Task: estimate the r²SCAN result for N4TiVZr2 in I4/mmm (remark: not the ground state; doubtful).
Answer: mean atomic volume 11 Å³/atom

Task: estimate the r2SCAN+D3(BJ) result for CuF3 in C2/m (biaxially strained by -2.4% in the (001) plane).
Answer: largest on-site spin moment 1.206 Bohr magnetons, strain energy 6.895 meV/atom and ⟨σ∥⟩ (tension positive) -3.926 GPa

Q: What does vdW-DF-cx give for CdLa3Y2 in P4/mmm?
A: The mean density of states in a window of roughly ±0.2 eV centred on EF is 1.401 states/eV per atom.

Q: What does AM05+U give for LaCuO3 in R-3c (-1.5% biaxial strain in the (10-10) plane)?
A: The mean density of states in a window of roughly ±0.2 eV centred on EF is 0.293 states/eV per atom.

Q: What does r²SCAN give for Fe2Ga3Ti3 in P-62m?
A: The theoretical density is 6.786 g/cm³, the nearest-neighbor distance averaged over all atoms is 2.528 Å, the cell length a is 6.638 Å, the cell length c is 2.979 Å and the average nearest-neighbor distance around Fe (CN = 11) is 2.605 Å.

Q: What does HSE06 give for BNiRh2Y in P4/mmm (-1% strain applied along the [100] axis)?
A: The theoretical electronic band gap is 0.0 eV.

Q: What does PBEsol give for As6Mg4SbV in Cm?
A: The mean atomic volume is 26 Å³/atom.

Task: estimate the LDA (VWN) result for O4SiTi in Cmmm.
Answer: theoretical smallest valence-to-conduction band gap at the same k-point 0.965 eV

Q: What does PBEsol give for ordered Hf0.5Ti0.5NiW in Imm2 (remark: doubtful: the cell and its end members may not have kept one structure)?
A: The alloy formation enthalpy from the F-43m parent compounds HfTiNi4 and HfTiW4 is 148.4 meV/atom.

Task: estimate the PBEsol result for HfCdNAs in R-3m.
Answer: mean atomic volume 18 Å³/atom

Task: estimate the PBEsol+DMFT result for Mo3In in Pm-3n.
Answer: largest paramagnetic-state d-shell local moment at long times 0.072 Bohr magnetons, max. instantaneous d moment 1.782 Bohr magnetons and quasiparticle mass enhancement 1/Z 1.123

Q: What does OFR2 give for AlB2-type ScZn2 (biaxially strained by -2% in the (0001) plane)?
A: The mean density of states in a window of roughly ±0.2 eV centred on EF is 0.593 states/eV per atom, the average vF is 5.107 10⁵ m/s, the strain energy is 9.417 meV/atom and the ⟨σ∥⟩ (tension positive) is -4.666 GPa.

Task: estimate the HSE06 result for C3MoSi2 in Imm2.
Answer: mean atomic volume 11 Å³/atom

Task: estimate the optB88-vdW result for ordered Zr0.5Ti0.5V2Mo3 in C2/m.
Answer: mean density of states in a window of roughly ±0.4 eV centred on EF 1.066 states/eV per atom

Task: estimate the PET-MAD-S 1.6 (machine-learned potential) result for VNbRh6 in P4/mmm.
Answer: E_form -0.5 eV per atom

Task: estimate the HSE06 result for Ag4Nb in I4/m ((001) plane strained biaxially by -3%, remaining dimensions unchanged).
Answer: theoretical electronic band gap 0.0 eV

Task: estimate the GAM result for MoTaV2W2 in Amm2.
Answer: E_form 0.0 eV per atom

Q: What does HSE06 give for AlCrNiTi in F-43m (-2.4% strain applied along the [001] axis)?
A: The mean atomic volume is 14 Å³/atom.

Q: What does PBEsol give for GaAl2N3 in I-4m2 (+2.4% uniaxial strain along [100], other dimensions held)?
A: The strain energy is 7.127 meV/atom and the stress along the uniaxial loading direction (positive for tension) is 8.837 GPa.

Q: What does MACE-MPA-0+D3(BJ) (machine-learned potential) give for CF5NS2 in P-1 (under 1 GPa pressure) (remark: without LO-TO splitting)?
A: The top zone-centre optical mode is 1914 cm⁻¹.

Q: What does SevenNet-l3i5 (machine-learned potential) give for Sc2OS in R-3m?
A: The lowest optical phonon frequency at Γ (imaginary shown as negative) is 175.2 cm⁻¹.

Task: estimate the r2SCAN+D4 result for Ca2CdO3 in P-3m1 (remark: without LO-TO splitting).
Answer: top zone-centre optical mode 510 cm⁻¹

Task: estimate the HSE06 result for MgTe in F-43m (+2.4% uniaxial strain along [001]).
Answer: theoretical smallest valence-to-conduction band gap at the same k-point 3.190 eV
In experiments on unstrained MgTe (F-43m), the band gap is 3.5 eV (quoted in the Experimental column of Table 1).

Q: What does HSEsol+SOC give for CdZn3Te4 in Pm?
A: The theoretical electronic band gap is 1.5 eV.

Task: estimate the r²SCAN result for Al4CuRh3 in P4/mmm.
Answer: E_form -0.9 eV per atom

Q: What does r²SCAN give for In3MgNi2Rh2 in Fmmm?
A: The theoretical density is 9.263 g/cm³, the nearest-neighbor distance averaged over all atoms is 2.712 Å, the cell length a is 6.201 Å, the cell parameter along the b axis is 8.900 Å, the cell length c is 8.990 Å and the average nearest-neighbor distance around Mg (CN = 8) is 2.721 Å.

Task: estimate the PBEsol result for AgAl3Ti2 in R-3m.
Answer: lowest optical phonon frequency at Γ (imaginary shown as negative) 92.38 cm⁻¹

Task: estimate the HSE06 result for BaGe2IrRu in I-4m2.
Answer: bulk elastic modulus 75 GPa

Task: estimate the r²SCAN result for AlGa2P2Sb in Cm.
Answer: maximum zone-centre phonon frequency ω_max of the modelled cell 428.5 cm⁻¹

Q: What does HLE17 give for Lu2O7Si2 in Fd-3m (remark: doubtful)?
A: The directionally averaged hole effective mass (harmonic mean) is 1.761 mₑ.

Task: estimate the r2SCAN+D3(BJ) result for HfSe8SnTa2 in C2/m.
Answer: E_form -0.9 eV per atom

Task: estimate the PBEsol result for HfAl2Si in I-4m2.
Answer: ρ0λ along c 29.98 10⁻¹⁶ Ω m²